Computed values

When Sn3Ge2SiN8 (No. 160) is calculated with r²SCAN+D3(BJ), the calculated widest gap near the Fermi level is 1.208 eV and the calculated gap between filled and empty levels is 1.208 eV. When a S_O center (3-fold site) in Zn2HfO4 (No. 12) (1 in 20) is calculated with r2SCAN meta-GGA, the calculated widest gap near the Fermi level is 3.199 eV and the calculated gap between filled and empty levels is 3.199 eV. We ran HISS on Sr2SnO4 (Cmce) and found that its calculated widest gap near the Fermi level is 5.592 eV and its calculated gap between filled and empty levels is 5.592 eV. In the lab, Sr2SnO4 (Cmce) shows an optical gap of 4.6 eV (roughly, at an unstated temperature, by optical absorption). We ran r²SCAN+D3(BJ) on Ca2Al2O5 (Fmmm) and found that its calculated widest gap near the Fermi level is 4.216 eV and its calculated gap between filled and empty levels is 4.216 eV.